## ordered In$_{0.5}$Ga$_{0.5}$P (P3m1), neutral Ga-on-In antisite (GaIn), 36-atom supercell
HSEsol results
computed maximum gap around the Fermi energy: 1.404 eV
computed E$_{gap}$ (HOMO-LUMO): 1.404 eV
experimental value: undoped In0.5Ga0.5P (alloy, F-43m): band gap = 1.92 eV (298 K, totally disordered alloy, near 1:1 Ga:In)

## CdI2-type SnSe$_{2}$, isolated sheet, thickness of 4 layers
HSE06@PBE results
electron affinity χ: 5.11 eV
experimental value: SnSe2 (P-3m1): electron affinity = 5.18 eV (n-type)

## Sr$_{2}$AgAuBi$_{2}$ (P-6m2), (11-20) facet, 4.9 Å thick layer
PBE+D3(BJ) results
ionization potential: 3.83 eV

## In$_{2}$Ga$_{3}$AlSb$_{4}$As$_{2}$ (Cm)
GGA-PBEsol results
enthalpy of mixing ΔH$_{mix}$ from the Cm end members In$_{2}$Ga$_{3}$AlAs$_{6}$ and In$_{2}$Ga$_{3}$AlSb$_{6}$: 28.11 meV atom⁻¹

## LiSrSb (Pnma)
PET-OMAD-S (machine-learned potential) results
V/N: 26.5 Å3/atom
experimental value: volume = 27.29 Å³/atom (diffraction)

## SnPtSSe$_{3}$ (P3m1), Sb incorporated on the S sublattice (SbS), 1 in every 4 substituted
LDA+SOC results
density of states within about 0.4 eV of the Fermi energy: 0.260 states/eV per atom

## MnFeTe$_{2}$ (P-3m1), (10-10) facet, 14.1 Å thick layer
MACE-MPA-0 (machine-learned potential) results
γ$_{surf}$: 0.30 J/m²

## ordered WS$_{1.5}$Se$_{0.5}$ (C2/m), isolated sheet, thickness of 2 layers
optB88-vdW results
ionization potential: 5.74 eV

## Sc2InAlN4 (R-3m), (11-20) surface, 6.3 Å film
DFT-LDA results
computed smallest valence-to-conduction band gap at the same k-point: 0.704 eV

## Sb$_{2}$S$_{3}$ (C2/m)
PBE+D3(BJ) results
a-axis length: 14.01 angstrom
length of lattice vector b: 3.796 angstrom
c: 9.002 angstrom
crystal density: 4.734 g/cc
mean distance to the closest neighbouring atom: 2.514 angstrom
β (conventional cell): 95.64 degrees
experimental value: Sb2S3 (stibnite, Pnma): density = 4.63 g/cm³ (calculated from X-ray cell)

## B1 MgS, (110) facet, 9.2 Å thick layer
GGA-PBEsol results
ionization potential: 4.95 eV

## MnP-type NiSi (Pnma), (100) surface, 5.1 Å film
GGA-PBEsol results
work function φ: 4.92 eV
experimental value: NiSi (Pnma): work function = 4.82 eV

## NbSSe (R3m), isolated sheet, thickness of 4 layers
PBE+D3(BJ) results
cleaving energy: 0.61 J/m²

## MgAl$_{4}$ (R-3m), (10-11) facet, 10.1 Å thick layer
PET-MAD-S 1.6 (machine-learned potential) results
γ$_{surf}$: 0.94 J/m²

## Hf$_{3}$Nb$_{2}$C$_{5}$ (C2/m)
r²SCAN results
density of states within about 0.4 eV of the Fermi energy: 0.265 states/eV per atom

## HfC (P63/mmc), (0001) surface, 9.3 Å film
GGA-PBEsol results
remark: doubtful: it includes the strain energy of another functional's geometry
γ$_{surf}$: 1.91 J/m²
experimental value: HfC (phase not stated): mean surface energy = 1.825 J/m² (1773 K, multiphase equilibrium)

## ordered Ge$_{0.25}$Si$_{0.75}$ (P3m1), neutral Si-site vacancy (VSi) (site 7 of 9), 48-atom supercell, Si-rich conditions
GGA-PBEsol results
remark: doubtful
ΔE$_{f}$: 2.96 eV

## InGaAlSb$_{3}$ (Imm2), (100) facet, 8.9 Å thick layer
HSE06@PBE results
electron affinity χ: 3.70 eV

## M'-YTaO$_{4}$, (010) facet, 10.8 Å thick layer
DFT-LDA results
electron affinity χ: 3.72 eV

## CaZn$_{2}$Sb$_{2}$ (P-3m1), (10-11) facet, 13.8 Å thick layer
GGA-PBE results
γ$_{surf}$: 0.28 J/m²

## Ga2NP (P3m1), Se substituting for P, 1 in 9
r²SCAN results
remark: doubtful
density of states within about 0.4 eV of the Fermi energy: 0.066 states/eV per atom

## MoSTe, neutral Te-site vacancy (VTe) in a sheet, 36-atom supercell
GGA-PBE results
remark: doubtful
ionization potential: 4.44 eV

## tetragonal SrTiO3 (I4/mcm), (100) surface, 8.2 Å film
SevenNet-l3i5 (machine-learned potential) results
γ$_{surf}$: 0.98 J/m²

## ScInGa$_{2}$O$_{6}$ (R3)
GGA-PBEsol results
computed maximum gap around the Fermi energy: 2.828 eV
computed E$_{gap}$ (HOMO-LUMO): 2.828 eV